DFT results

formula	symmetry	case	functional	remark	result	experiment
rhombohedral TiSn3S7Se	R3m, No. 160	uniaxially strained by -1% along [0001]	WC	-	conduction-band effective mass 0.66 m0	-
Sc3CoCd	P63/mmc	-	MACE-MPA-0 (machine-learned potential)	-	lowest q = 0 optical phonon frequency ν_opt (minus sign if imaginary) -52.77 cm⁻¹	-
orthorhombic CeCuHf2N4	Cmcm, No. 63	(001) biaxial strain, ε = +2.4%	HISS	-	magnetic moment per atom 0.12 μB per atom	-
monoclinic V4Cu5O12	C2/c, No. 15	-	r²SCAN	-	highest spin moment of any atom 0.914 μB	-
hexagonal Ni7Au2	P-62m, No. 189	-	HSE06	-	magnetic moment per atom 0.73 μB per atom	-
tetragonal LiSr2AgO4	P4/mmm, No. 123	-	r²SCAN	-	formation energy -2.05 eV atom⁻¹	-
cubic tungsten trisulfide (WS3)	Pm-3m, No. 221	uniaxially strained by +1% along [111]	r²SCAN	doubtful: the k-mesh, or the interpolation on it, may be too coarse	total energy per atom referenced to zero strain 0.592 meV atom⁻¹; longitudinal stress in uniaxial tension (+) or compression (−) 0.781 GPa	-
rhombohedral zirconium diiodide (ZrI2)	R3m, No. 160	-	r²SCAN+D3(BJ)	-	mean atomic volume 30.9 Å³ per atom	ZrI2 (P21/m): volume 31.61 Å³/atom (diffraction)